Calculated properties

At the PET-OMat-S (machine-learned potential) level, wolframite TaInO4 (+1% biaxial strain in the (001) plane) shows a cell volume per atom of 12.7 A^3/atom. Experiment gives unstrained TaInO4 (P2/c) a volume of 11.98 Å³/atom (diffraction).
According to PET-OMAD-S+D3(BJ) (machine-learned potential), SbCl5 in P63/mmc has a cell volume per atom of 28.7 A^3/atom. Experiment gives it a volume of 32.43 Å³/atom (diffraction).